Computed values

[r2SCAN+U+rVV10] TlCu2OsCl8 (space group P-1): volume = 24 Å³ per atom
[r2SCAN+rVV10] C5H6N2O2S (space group P-1): volume = 10 Å³ per atom [measured: volume 10.35 Å³/atom (123 K, diffraction)]
[r²SCAN] Ho2ReO5 (space group I4/m): volume = 13 Å³ per atom
[r²SCAN] Na3Ac2(BO3)3 (space group Amm2): volume = 13 Å³ per atom
[r²SCAN] Sc5Co2As (space group I4/mcm): volume = 19 Å³ per atom
[r²SCAN] Ca3MgAu2 (space group Immm): volume = 26 Å³ per atom
[r²SCAN] CaNpO2Br (space group P21/m): volume = 22 Å³ per atom
[r²SCAN] Mg7Zn (space group I4/mmm): volume = 21 Å³ per atom
[r²SCAN] LiAc2PdO6 (space group P2_1/c): volume = 13 Å³ per atom
[r2SCAN+rVV10] Li6VAt8 (space group Fm-3m): volume = 31 Å³ per atom
[r²SCAN] V2MnB2 (space group P4/mbm): volume = 9 Å³ per atom
[r²SCAN] Sc5As4P (space group I4/m): volume = 20 Å³ per atom
[r²SCAN] ZnSc2F8 (space group C2/m): volume = 12 Å³ per atom
[r²SCAN] ScMgNi4 (space group F-43m): volume = 13 Å³ per atom
[r2SCAN+rVV10] La2GaSiBr2 (space group P3m1): volume = 28 Å³ per atom
[r²SCAN] CuAg4S2 (space group R-3m): volume = 18 Å³ per atom
[r²SCAN] Ba2Sr3Al5Sn (space group P-6m2): volume = 30 Å³ per atom
[r²SCAN] La3In2Al (space group P-3m1): volume = 30 Å³ per atom
[r2SCAN+U] Ba4SrMo3O12 (space group Immm): volume = 15 Å³ per atom
[r²SCAN] B32 LiGa: volume = 15 Å³ per atom [measured: volume 14.54 Å³/atom (diffraction)]
[r²SCAN] Cs2MgZnF6 (space group R-3m): volume = 16 Å³ per atom
[r²SCAN] La2TiPdAs2O2 (space group P-4m2): volume = 19 Å³ per atom
[r²SCAN] Ta2Au (space group Fmmm): volume = 18 Å³ per atom
[r²SCAN] HfFe4In (space group F-43m): volume = 14 Å³ per atom